DFT results

r²SCAN+rVV10 run on Cr2SnTe5 (space group P3) finished: average volume per atom = 28.1 Å³/atom
r2SCAN run on PbTiO3 (space group P2/c) finished: average volume per atom = 17.1 Å³/atom; vs expt.: PbTiO3 (P4mm): volume = 12.63 Å³/atom (diffraction)
r2SCAN run on ZrRuO4 (space group P21/c, #14) finished: average volume per atom = 11.8 Å³/atom
r²SCAN+rVV10 run on Mn2VS3 (space group Pmmn, #59) finished: average volume per atom = 16.4 Å³/atom
HSEsol run on Tb2MgS4 (space group Fd-3m, #227) finished: average volume per atom = 24.3 Å³/atom
r2SCAN run on TaVWCrAgAl (space group P4/nmm, #129) finished: average volume per atom = 15.4 Å³/atom
r2SCAN run on Ga2HfO5 (space group P2/m, #10) finished: average volume per atom = 11.9 Å³/atom
r2SCAN run on CaFeSn3 (space group Pm-3n, #223) finished: average volume per atom = 23.1 Å³/atom